n-decane (C10H22): calculated and measured properties

Volume
- calculated, r2SCAN+D3(BJ): 7.31 Å³/atom
- calculated, r2SCAN+rVV10: 7.25 Å³/atom
- calculated, HSE06+D3: 7.436 Å³/atom
- calculated, PET-OMat-S+D3(BJ) (machine-learned potential): 7.614 Å³/atom
- calculated, rVV10: 7.259 Å³/atom
- calculated, HSE06+D3(BJ): 7.581 Å³/atom
- experiment: 7.93 Å³/atom (150 K, diffraction)